Calculated properties

compound, symmetry, system, method, remark, result, lab value
Ta2Nb2C3, R3m, "(11-20) surface, 6.2 Å film", DFT-r2SCAN, -, work function 3.83 eV, -
(11-20) Zn2SeTe surface, P3m1, 6.1 Å film, DFT (LDA), -, electron affinity 3.77 eV, -
hexagonal Laves phase TaCr2, -, -, DFT-PBEsol, -, lattice constant a 4.839 Å; lattice constant c 7.965 Å; density 11.72 g/cm³; mean distance to the nearest neighbour 2.535 Å; shortest distance between two atoms 2.372 Å, "a = 4.925, c = 8.062 Å (MgZn2 type (C14), high-temperature phase), density = 11.2 g/cm³ (C14)"
AlIn2Ga5As8, Cm, -, DFT-r2SCAN, -, mean distance from In to its 4 nearest neighbours 2.600 Å; mean distance from Al to its 4 nearest neighbours 2.475 Å, -
(10-10) wurtzite ZnO surface, P6_3mc, 8.5 Å film, DFT (LDA), -, electron affinity 5.07 eV, electron affinity = 4.6 eV ((10-10) face)
(001) rock salt HfC surface, -, 7.0 Å film, DFT (LDA), doubtful: it includes the strain energy of another functional's geometry, surface energy 2.15 J/m², "HfC (phase not stated): mean surface energy = 1.825 J/m² (1773 K, multiphase equilibrium)"
TaN, P63/mmc, "(10-10) surface, 5.1 Å film", DFT-PBE, -, surface energy 2.07 J/m², -
(11-20) Ga2BSbAs2 surface, P3m1, 5.8 Å film, r²SCAN+D3(BJ)-ATM, -, ionization potential 5.13 eV, -
HfTa3C4, P-43m, -, PET-MAD-S 1.6 (machine-learned potential), -, energy of formation -0.34 eV per atom, -
In3GaSe4, P2_1/m, "ultrathin sheet, 1 layer", PBE+D3(BJ), doubtful, electron affinity 4.41 eV, -
(100) rutile VO2 surface, -, 6.9 Å film, DFT (LDA), doubtful: it includes the strain energy of another functional's geometry, surface energy 1.14 J/m², -
BiSbAs2O8, Pm, -, rVV10, -, calculated widest gap near the Fermi level 3.065 eV; calculated gap between filled and empty levels 3.065 eV, -
PdCoNi5AgIn4, Pmm2, -, SevenNet-0 (machine-learned potential), -, highest zone-centre vibration of the computed cell 246.5 cm⁻¹, -
Ca2ZnGeSi2, Pmm2, "Al substituting for Zn, 1 in 4", DFT-PBE, -, lattice constant a 4.252 Å; lattice constant b 4.333 Å; lattice constant c 7.070 Å; mean distance from the doped site to its 3 nearest neighbours 2.418 Å; change in volume per atom 0.517 %, -
InGaS2, R3m, "ultrathin sheet, 1 layer", PBEsol+D3, doubtful, electron affinity 4.65 eV, -
PtSeTe, P-3m1, -, DFT-PBE, -, lattice constant a 3.955 Å; lattice constant c 10.37 Å; density 9.496 g/cm³; mean distance to the nearest neighbour 2.643 Å; shortest distance between two atoms 2.585 Å, -
Al3Sn, I4/mmm, "(100) surface, 10.6 Å film", DFT-PBE, doubtful: it includes the strain energy of another functional's geometry, surface energy 0.51 J/m², -
InGa3S4, P3m1, "Cl substituting for S (site 1 of 4), 25% Cl", PBE+D3(BJ), -, lattice constant a 3.652 Å; lattice constant c 15.62 Å; mean distance from the doped site to its 3 nearest neighbours 2.616 Å; change in volume per atom -0.020 %, -
Ti4Ni3PtSi4, P-43m, -, DFT-PBE, -, density 6.171 g/cm³; mean distance to the nearest neighbour 2.433 Å; lattice constant a 5.663 Å; mean distance from Ni to its 8 nearest neighbours 2.431 Å; mean distance from Pt to its 8 nearest neighbours 2.519 Å, -
(11-20) CoAgAl surface, P3m1, 5.6 Å film, DFT-PBE, -, mean distance to the nearest neighbour 2.451 Å; distance between the film's outermost nuclei 4.399 Å; shortest distance between two atoms 2.312 Å, -
(010) TiNbSi4 surface, Amm2, 7.0 Å film, DFT-PBEsol, -, density of states within about 0.2 eV of the Fermi level 0.513 states/eV per atom, -
SnSi3O8, C2/m, "neutral Si monovacancy (V_{Si}) (site 2 of 2), 48-atom cell", DFT-r2SCAN, -, net spin moment of the cell 4 μB; largest spin moment on one atom 0.633 μB, -
LaAlGe, I41md, -, DFT-PBE, -, lattice constant a 4.371 Å; lattice constant c 14.85 Å; density 5.583 g/cm³; mean distance to the nearest neighbour 2.752 Å; shortest distance between two atoms 2.479 Å, "a = 4.339, c = 14.821 Å (tetragonal, ordered alpha-ThSi2 derivative, single crystal, 300 K, powder XRD)"
FeCoB, Ima2, "(010) surface, 10.0 Å film", DFT-PBEsol, -, density of states within about 0.2 eV of the Fermi level 0.859 states/eV per atom; spin polarisation near the Fermi level -35.94 %; largest spin moment on one atom 2.586 μB, -
Nb5VN3, Cm, -, DFT-PBE, -, lattice constant a 5.236 Å; lattice constant b 9.119 Å; lattice constant c 4.928 Å; density 7.871 g/cm³; mean distance to the nearest neighbour 2.105 Å; β of the conventional cell 91.42 °, -
Y2Sc2InGa2N7, Imm2, -, DFT-PBEsol, -, volume 11.8 Å³ per atom, -
Mo2AlC MAX phase, -, "neutral Al monovacancy (V_{Al}), 32-atom cell", WC, -, density of states within about 0.4 eV of the Fermi level 0.556 states/eV per atom, -
Sr2ZrSnO6, Fm-3m, -, DFT-PBEsol, -, volume 13.7 Å³ per atom, -
YInSc4Ga2N8, C222, -, DFT-PBE, -, volume 11.8 Å³ per atom, -
Ba2ZrSnO6, Fm-3m, -, DFT-PBE, -, bulk modulus 139 GPa, -
LaIn3, R-3m, -, DFT-r2SCAN, -, volume 27.1 Å³ per atom, -
In2GaBAl4N8, Cm, -, DFT-PBEsol, -, volume 11.1 Å³ per atom, -